formula, symmetry, case, theory, remark, result, measured
SiSe2, P-3m1, -, PBEsol+D3(BJ), -, volume per atom 19.7 Å3/atom, SiSe2 (Ibam): volume = 28.28 Å³/atom (diffraction)
SiO2, P6322, -, DFT-HSE06, -, volume per atom 16.0 Å3/atom, SiO2 (P3221): volume = 12.55 Å³/atom (diffraction)
KLi3H4Se4, P2, -, PET-OMAD-S (machine-learned potential), -, volume per atom 19.9 Å3/atom, -
3R-CuInO2, -, sheared by +3.38% between the [0001] and [11-20] axes, DFT-PBEsol, doubtful, harmonic mean of the directional hole effective masses 3.040 mₑ, -
Ba2GeSe2S2, P21/m, -, DFT-HSE06, -, ΔE_f -1.56 eV atom⁻¹, -
Cs4TlSb3, Pmm2, on the lattice of Cs4TlBi3, SG4, -, mean density of states in a window of roughly ±0.2 eV centred on E_F 0.394 states/eV per atom, -
SiH4, C2/c, -, DFT (LDA), -, median of the energy distribution of optical transitions 8.087 eV; harmonic mean of the directional hole effective masses 1.494 mₑ, -
Zn2Si2P3Sb, C2, -, PBEsol+D3, -, harmonic mean of the directional hole effective masses 0.218 mₑ, -
Sr3Sc2O7, I4/mmm, +0.75% biaxial strain in the (001) plane, DFT-PBEsol, -, mean density of states in a window of roughly ±0.4 eV centred on E_F 0.902 states/eV per atom; energy difference ΔE with respect to the unstrained lattice 1.049 meV per atom; average of the two in-plane principal stresses (tension taken as positive) 1.733 GPa, -
Ru3ZnSi2, P4/mmm, -, DFT-r2SCAN, -, ΔE_f -0.49 eV atom⁻¹, -
Al6As5Sb, Pm, -, DFT-r2SCAN, -, "volumetric mass density 3.810 g/cc; ⟨d_NN⟩ 2.471 Å; lattice parameter along the a axis 7.057 Å; unit cell dimension b 4.074 Å; lattice parameter c 9.980 Å; ∠(a, c) of the conventional cell 90.02 degrees", -
Cu2SrSnSe4, I-42m, at 4 GPa, mBJ, -, theoretical bandgap energy 0.33 eV, -
B3 BeS, -, +0.75% isotropic strain within the (111) plane, DFT-r2SCAN, -, harmonic mean of the directional hole effective masses 0.495 mₑ; energy difference ΔE with respect to the unstrained lattice 1.116 meV per atom; average of the two in-plane principal stresses (tension taken as positive) 1.732 GPa, -
Ti4N3, I4/mmm, at 7.5 GPa, SevenNet-0 (machine-learned potential), -, volume per atom 10.6 Å3/atom, -
Cd2ZnTe3, P3m1, -, MACE-MPA-0 (machine-learned potential), -, volume per atom 34.4 Å3/atom, -
Co4Ag3, R-3m, [11-20] axis strained uniaxially by +1.5%, PET-OMat-S (machine-learned potential), -, energy difference ΔE with respect to the unstrained lattice 1.261 meV per atom; uniaxial tensile stress (negative in compression) 1.815 GPa, -
Ni7Co, R-3m, -, HISS, doubtful: the cell isn't fully relaxed, mean density of states in a window of roughly ±0.2 eV centred on E_F 0.240 states/eV per atom; spin polarization near the Fermi level -0.16 %; highest spin moment of any atom 1.994 μB, -
MnCu3Al2, Cmmm, at 8 GPa, CHGNet 0.3.0 (machine-learned potential), -, volume per atom 12.3 Å3/atom, -
La2BiAs, P4/mmm, at 0.5 GPa, SCAN+rVV10, -, volume per atom 32.4 Å3/atom, -
CO2, P42/mnm, -, PBEsol+D3, -, volume per atom 14.0 Å3/atom, "CO2 (Pa-3): volume = 14.82 Å³/atom (150 K, diffraction)"
Ga4BP5, R3m, at 9 GPa, DFT-HSE06, -, volume strain ε_V -7.646 %, -
WPd3Cu2, P4/mmm, +2% isotropic strain within the (001) plane, PET-OMAD-S (machine-learned potential), -, volume per atom 13.8 Å3/atom, -
InAl5P2As4, Cm, -, r2SCAN-L, doubtful, average electron effective mass 0.35 mₑ, -
SnCd4S2Te3, I4mm, -, DFT-r2SCAN, -, ΔE_f -0.43 eV atom⁻¹, -